Experiment gives unstrained SiC (6-layer polytype, P63mc) a volume of 10.36 Å³/atom (diffraction). At the MEAM (force field) level, 6H-carborundum ((0001) in-plane biaxial strain of +1.6%) shows an atomic volume of 10.6 Å3/atom. Measurements on MgTe (F-43m) find a = 6.42 Å (zincblende). Measurements on MgTe (wurtzite, P63mc) find a density of 3.85 g/cm³. According to r2SCAN meta-GGA, zinc-blende magnesium telluride has a lattice parameter a of 6.461 angstrom, a crystallographic density D_x of 3.742 g/cm³, a mean nearest-neighbor separation of 2.798 angstrom, a smallest first-neighbour distance of magnesium of 2.798 angstrom and a maximum first-shell bond length around magnesium of 2.798 angstrom. At the DFT (PBEsol) level, CsRbAsBr5 (Imm2) shows an atomic volume of 37.0 Å3/atom. Experiment gives unstrained SrCuSeF (P4/nmm) a = 4.063, c = 8.842 Å (diffraction). At the HSE06 hybrid DFT level, SrCuSeF (P4/nmm) (+1% uniaxial strain parallel to [110]) shows a lattice parameter a of 4.083 angstrom, a cell parameter along the c axis of 8.866 angstrom, a crystallographic density D_x of 5.599 g/cm³, a mean nearest-neighbor separation of 2.508 angstrom, a smallest first-neighbour distance of fluorine of 2.483 angstrom and a maximum first-shell bond length around fluorine of 2.483 angstrom.